- molybdenite (MoS$_{2}$) [P6$_{3}$/mmc], neutral missing molybdenum atom (v$_\text{Mo}$), under +1% of biaxial strain in the (0001) plane, 24-atom cell, Mo-rich: MACE-MPA-0+D3(BJ) (machine-learned potential) E$_{f}$ 5.69 eV
- NiCo$_{3}$Si$_{8}$ [I4/mmm]: r²SCAN DOS within ~0.4 eV of E$_{F}$ 0.238 states/eV per atom
- GaBP$_{2}$(11$\bar{2}$0) [P3m1], 7.0 Å film: GGA-PBEsol VBM depth below vacuum 5.18 eV
- Ca2InN [P21/m], S substituting for N, 1 in 8: GGA-PBE a 3.571 Å, b lattice parameter 5.069 Å, unit-cell parameter c 10.30 Å, ⟨d⟩ from the doped site to its 6 NNs 2.709 Å, volumetric strain based on volume per atom 2.493 %
- La2LuScO6 [R3]: GGA-PBEsol directional harmonic mean hole mass ⟨1/m$_{h}$*⟩⁻¹ 1.103 m₀
- Bi$_{3}$SbSeTe$_{5}$(010) [Cm], 8.6 Å film: HSE06 calculated minimum direct band gap 0.910 eV
- ordered In$_{0.5}$Al$_{0.5}$GaO$_{3}$ [R3]: GGA-PBE effective mass of electrons 0.26 m₀
- PdAs$_{2}$ [I4/mmm], 2D form, 3 layers: LDA (VWN) (remark: doubtful) DOS within ~0.2 eV of E$_{F}$ 0.415 states/eV per atom
- CaF2-type CoSi$_{2}$, neutral antisite cobalt on the silicon sublattice (Co$_\text{Si}$), 24-atom cell, Si-rich: LDA E$_{f}$ 2.94 eV
- ordered W$_{0.2}$Mo$_{0.8}$ [I4/m]: r²SCAN DOS within ~0.2 eV of E$_{F}$ 0.521 states/eV per atom
- TaNBr [P3m1]: SevenNet-l3i5 (machine-learned potential) (remark: doubtful: it includes the strain energy of another functional's geometry) E$_{f}$ -0.55 eV/atom
- AlRbO$_{2}$(010) [Pna2$_{1}$], 4.0 Å film: SevenNet-0 (machine-learned potential) specific surface energy 1.05 J m⁻²
- ordered Ge$_{0.875}$Si$_{0.125}$ [C2/m]: MACE-MPA-0 (machine-learned potential) E$_{f}$ 0.00 eV/atom
- TlRbO(100) [P4/nmm], 10.2 Å film: GGA-PBEsol calculated energy band gap 0.67 eV
- chalcopyrite SnZnP$_{2}$(110) [I$\bar{4}$2d], 8.0 Å film: GGA-PBE electron affinity (EA) 4.42 eV [experimental value: SnZnP2 (chalcopyrite, I-42d): electron affinity = 4.25 eV]
- Al$_{5}$Ni$_{2}$(100) [C2/m], 4.4 Å film: LDA (remark: doubtful: it includes the strain energy of another functional's geometry) specific surface energy 1.47 J m⁻²
- ordered Ge$_{0.5}$Sn$_{0.5}$O$_{2}$ [Cmmm], vanadium-on-germanium substitution, 1 in 4: r²SCAN net spin magnetisation per cell 1 Bohr magnetons
- FeNi(100) [Pmmn], 6.3 Å film: LDA specific surface energy 3.35 J m⁻²
- HfSiO$_{4}$(010) [Cmmm], 6.5 Å film: LDA VBM depth below vacuum 7.65 eV
- ordered EuHg$_{0.5}$Cd$_{0.5}$ [I4/mmm]: GGA-PBE a 5.526 Å, unit-cell parameter c 7.807 Å, volumetric mass density 8.594 g/cc, mean NN distance 3.383 Å, mean nearest-neighbour (NN) distance of europium for a coordination number of 8 3.383 Å
- AgNi [P4/mmm]: rSCAN maximum site-projected spin moment 0.369 Bohr magnetons
- Fe2Co2PtNi [P4mm], neutral Ni vacancy, 24-atom cell, from the pure elements: MACE-MPA-0 (machine-learned potential) E$_{f}$ 1.03 eV
- PdTe$_{2}$, thin film exposing the (10$\bar{1}$0) face, about 11 Å thick: r²SCAN (remark: doubtful) DOS within ~0.2 eV of E$_{F}$ 0.290 states/eV per atom
- TaAlO$_{4}$(100) [C2/m], 5.8 Å film: HSE06@PBE VBM depth below vacuum 8.91 eV
- L12 Rh$_{3}$Ti: GGA-PBEsol mean atomic volume 13.7 Å3/atom [experimental value: volume = 13.96 Å³/atom (diffraction)]
- Al$_{4}$Co$_{3}$(010) [Cm], 4.1 Å film: LDA (remark: doubtful: it includes the strain energy of another functional's geometry) specific surface energy 2.52 J m⁻²
- BiGaNiIr(010) [Pmn2$_{1}$], 10.5 Å film: GGA-PBEsol work function Φ 4.39 eV
- Sc2InAlN4 [Cm], Hf substituting for Sc (site 1 of 2), 12.5% Hf: optB88-vdW calculated largest energy gap near the Fermi level 1.322 eV, calculated E$_{LUMO}$ − E$_{HOMO}$ 0.000 eV
- Bh PtCo(11$\bar{2}$0), 6.7 Å film: GGA-PBEsol DOS within ~0.2 eV of E$_{F}$ 1.379 states/eV per atom, spin polarization near the Fermi level -71.03 %, maximum site-projected spin moment 1.983 Bohr magnetons
- SbBr$_{3}$ [C2/m], 2D form, 1 layer: PET-MAD-S 1.6+D3(BJ) (machine-learned potential) cleavage energy 0.20 J m⁻²
- GeCrTe$_{3}$, neutral antisite tellurium on the chromium sublattice (Te$_\text{Cr}$) in a sheet, 30-atom cell, from the pure elements: LDA (remark: doubtful: it includes the strain energy of another functional's geometry) E$_{f}$ 0.78 eV
- ordered ScGa$_{0.5}$Al$_{0.5}$O$_{3}$ [R3], neutral missing scandium atom (v$_\text{Sc}$) (site 1 of 2), 40-atom cell: GGA-PBE net spin magnetisation per cell 3 Bohr magnetons, maximum site-projected spin moment 0.422 Bohr magnetons